{"formula": "In3Ga2P4Sb", "sg": "Cm, monoclinic", "xc": "GGA-PBEsol", "cell volume per atom [Å^3/atom]": 25}
{"formula": "Mo3Se3I", "sg": "R-3, rhombohedral", "case": "neutral Mo_{i}, 28-atom host supercell, chemical potentials taken from the elemental phases", "xc": "GGA-PBEsol", "defect formation energy [eV]": 1.6}
{"formula": "In3GaP4", "sg": "I-42m", "case": "(100) surface, 5.8 Å film", "xc": "HSE06 hybrid DFT", "EA [eV]": 4.0}
{"formula": "Hf3N4", "sg": "R-3m", "case": "(11-20) surface, 8.5 Å film", "xc": "HSE03", "calculated band gap [eV]": 1.5, "experiment": "bulk Hf3N4 (I-43d): band gap = 1.8 eV (at an unstated temperature, by x-ray absorption and emission)"}
{"formula": "Sr2Y2Cu2SeSTe4", "sg": "Amm2, orthorhombic", "xc": "HSE06 hybrid DFT", "calculated band gap [eV]": 1.4}
{"formula": "Sc3Ru3Ge2Si", "sg": "P-62m, hexagonal", "case": "(10-10) face, d_slab = 12.0 Å", "xc": "r2SCAN+SOC", "remark": "doubtful: it includes the strain energy of another functional's geometry", "surface formation energy [J m⁻²]": 2.1}
{"formula": "InAl3PAs3", "sg": "P3m1, trigonal", "case": "(11-20) face, d_slab = 6.1 Å", "xc": "GGA-PBEsol", "surface formation energy [J m⁻²]": 0.7}
{"formula": "RbLiPdF6", "sg": "P312, trigonal", "case": "neutral H_{i}, 27-atom host supercell, chemical potentials taken from the elemental phases", "xc": "optB86b-vdW", "remark": "doubtful: it includes the strain energy of another functional's geometry", "defect formation energy [eV]": -0.4}
{"formula": "InGa3Al4As8", "sg": "Pm, monoclinic", "case": "neutral V_{As} (site 7 of 8), simulation box of 64 atoms", "xc": "DD-RSH-CAM", "calculated largest energy gap near the Fermi level [eV]": 0.639, "cell spin magnetic moment [Bohr magnetons]": 1, "largest on-site spin moment [Bohr magnetons]": 0.093}
{"formula": "Au3Cu13", "sg": "Amm2, orthorhombic", "case": "neutral V_{Au} (next to 1 Au and 11 Cu), Au-rich environment, 32 atoms per supercell", "xc": "HSE06 hybrid DFT", "remark": "doubtful: it includes the strain energy of another functional's geometry", "defect formation energy [eV]": 1.2}
{"formula": "LiNbO3-type zinc metatitanate", "sg": "R3c, rhombohedral", "case": "Cr_{Zn}, 1 of 8 replaced", "xc": "HSE06 hybrid DFT", "remark": "doubtful: it includes the strain energy of another functional's geometry", "substitution energy E_sub [eV]": -0.3}
{"formula": "Sn2Si5C", "sg": "Pm, monoclinic", "xc": "MVS", "electronic DOS in a window of about ±0.4 eV centered on the Fermi energy [states/eV per atom]": 0.176}
{"formula": "Rh3Ni", "sg": "Fmmm, orthorhombic", "xc": "HSEsol", "magnetic moment per atom [μB per atom]": 0.5}
{"formula": "Hf6NiSi2", "sg": "P-62m", "case": "Ge substituting for Si, 1 in 6", "xc": "r2SCAN meta-GGA", "a-axis length [angstrom]": 7.459, "lattice constant c [angstrom]": 3.473, "mean dopant-site bond length (CN = 9) [angstrom]": 2.865, "relative change in volume per atom [%]": 0.372}
{"formula": "Ag2ZnF5", "sg": "Cmcm, orthorhombic", "case": "(110) face, d_slab = 8.0 Å", "xc": "r2SCAN+SOC", "surface formation energy [J m⁻²]": 0.3}
{"formula": "AgCuAl", "sg": "P21/m, monoclinic", "case": "(010) face, d_slab = 6.6 Å", "xc": "GGA-PBEsol", "surface formation energy [J m⁻²]": 1.1}